Computed values

the NiCo2SiGe(11-20) surface in P-6m2 (3.8 Å film) was studied in PET-OMat-S (machine-learned potential), where its surface energy equals 1.50 J/m².
Within r²SCAN, the (111) surface of Co3Pt in Pm-3m (6.2 Å film) (remark: doubtful: it includes the strain energy of another functional's geometry) is found to have a surface energy of 1.98 J/m².
Within DFT-LDA, a sheet of NbW2S6 in Cm (2 layers) is found to have a vacuum work function of 6.11 eV.
In the lab, LaNiC2 (Amm2) shows a = 3.957, b = 4.561, c = 6.199 Å (orthorhombic CeNiC2 type, 300 K, neutron powder diffraction, on the paper's own axes). Within GGA-PBE, lanthanum nickel dicarbide in Amm2 is found to have a cell parameter a of 4.004 Å, a lattice parameter b of 4.566 Å and a cell length c of 6.131 Å.